Calculated properties

crystal, symmetry, system, functional, remark, result, lab value
Ni7PdIn4, P-6m2, -, MACE-MPA-0 (machine-learned potential), -, lowest optical phonon at the zone centre (negative if imaginary) -61.02 cm⁻¹, -
Ta-Co compound Ta₇Co, "Pm-3, no. 200", -, mBEEF, -, density of states within about 0.2 eV of the Fermi level 0.938 states/eV per atom, -
Ta-Ru-Al compound TaRu₆Al₅, "Cmmm, no. 65", -, rev-vdW-DF2, -, density of states within about 0.4 eV of the Fermi level 0.632 states/eV per atom, -
ZnInPS, R3m, -, r²SCAN, -, elastic Debye temperature 318.9 K, -
hexagonal gallium phosphide, -, "+1.12% shear, axes [1-100] and [11-20]", DD-r²SCANH, -, computed smallest direct gap 2.180 eV, "GaP (P63mc): band gap = 2.19 eV (nanostructure, film, 10 K, photoluminescence excitation)"
scandium indium sulfide (ScInS₂), "R3m, no. 160", under 3 GPa, HSE06, -, lattice constant a 3.660 Å; lattice constant c 22.29 Å; density 4.313 g/cm³; mean distance to the nearest neighbour 2.690 Å; shortest distance from In to its first shell of neighbours 3.075 Å; longest distance from In to its first shell of neighbours 3.123 Å, -
Tl₃SeO₄F, "I4/mcm, no. 140", +1.2% uniaxial deformation along [001], HSE06@PBE, -, computed smallest direct gap 4.028 eV, -
Pt₃Ni₃GeSi₅, "P4mm, no. 99", -, HSE06, -, energy of formation -0.5 eV/atom, -
yttrium monocarbide, "P-6m2, no. 187", -, optB88-vdW, -, density of states within about 0.2 eV of the Fermi level 1.081 states/eV per atom; mean Fermi velocity 3.485 10⁵ m/s; energy relative to the Cmcm structure 290.8 meV/atom, -
indium gallium arsenide (In₂Ga₃As₅), "Cm, no. 8", -, GFN1-xTB (tight binding), -, volume 25 Å³/atom, -
CrSeSO₈, "Cm, no. 8", -, r²SCAN+D3(BJ), -, volume 13 Å³/atom, -
Ag-Sn compound Ag₆Sn, "R-3m, no. 166", -, GGA-PBEsol, -, volume 18 Å³/atom, -
sodium hydrogen selenide, "Cc, no. 9", -, B3PW91, -, computed smallest direct gap 4.109 eV; median energy of the optical transitions 8.330 eV, -
Mn-Ir-Al compound MnIr₃Al₂, "P-3m1, no. 164", under 5 GPa, r²SCAN, -, net moment 0.7 μB/atom, -
hafnium tungsten nitride (HfWN₂), "P-6, no. 174", -, GGA-PBEsol, -, volume 11 Å³/atom, -
lithium cadmium indium telluride (LiCd₂InTe₄), "I-42m, no. 121", -, r²SCAN, without LO-TO splitting, top optical phonon 311 cm-1, -